First-principles data

Formula	Space group	Theory	Result	observed
niobium pentafluoride	C2/m	r2SCAN meta-GGA	cell volume per atom 14.3 A^3/atom	volume = 14.72 Å³/atom (diffraction)
B1 hafnium nitride	-	r²SCAN+rVV10	bulk elastic modulus 289 GPa	bulk modulus = 260 GPa
Ba<sub>3</sub>P<sub>3</sub>O<sub>10</sub>Cl	Pca2<sub>1</sub>	vdW-DF3-opt2	a-axis lattice constant 14.189 Å; b lattice parameter 5.571 Å; lattice constant c 14.167 Å	a = 14.277, b = 5.597, c = 14.159 Å (293 K, diffraction, on the paper's own axes)
cobalt monoboride	Pnma	RPBE	Co spin magnetic moment m<sub>s</sub> 0.00 μB	-